Calculated properties

At the DFT-r2SCAN level, Ba2InO3Br (space group P4/nmm) shows a formation enthalpy of -2.5 eV per atom. At the r²SCAN+rVV10 level, Ba3Hf2Se7 (space group I4/mmm) shows a formation enthalpy of -2.0 eV per atom. According to r²SCAN+U, CrTaO4 (chromium(III) tantalate) (space group I4_1md) has a formation enthalpy of -2.9 eV per atom. According to DFT-r2SCAN, YBi2O4I (space group P4/mmm) has a formation enthalpy of -2.1 eV per atom. According to DFT-r2SCAN, BaPd2P2 (space group P4/mmm) has a formation enthalpy of -0.9 eV per atom. According to r²SCAN+rVV10, RbAgUS3 (space group Cmcm) has a formation enthalpy of -1.4 eV per atom. At the DFT-r2SCAN level, Ta4CN (space group C2/m) shows a formation enthalpy of -0.8 eV per atom. According to DFT-r2SCAN, LaBiO3 (space group R3c) has a formation enthalpy of -2.5 eV per atom. According to r²SCAN+U, Hg2Ni2OF6 (space group Fd-3m) has a formation enthalpy of -1.8 eV per atom. At the r²SCAN+rVV10 level, ZnIn2TeSe3 (space group P1) shows a formation enthalpy of -0.7 eV per atom. At the r²SCAN+rVV10 level, KBiSe2 (space group R-3m) shows a formation enthalpy of -0.9 eV per atom. At the DFT-r2SCAN level, D022 TaPd3 shows a formation enthalpy of -0.5 eV per atom. When it is measured, the formation enthalpy is -144.4 kJ/mol (direct synthesis calorimetry at 1473 K). According to r²SCAN+U, MnAsO4 (manganese(III) arsenate) (space group P2_1/c) has a formation enthalpy of -1.7 eV per atom. At the DFT-r2SCAN level, KLiTmF5 (space group P2_1/c) shows a formation enthalpy of -3.9 eV per atom. At the DFT-r2SCAN level, Ti(PO4)F (space group C2/c) shows a formation enthalpy of -3.0 eV per atom. According to r²SCAN+rVV10, Sb2S3 (diantimony trisulfide) (space group C2/m) has a formation enthalpy of -0.3 eV per atom. In the lab, Sb2S3 (amorphous, orange) shows a formation enthalpy of -36 kcal/mol (298 K).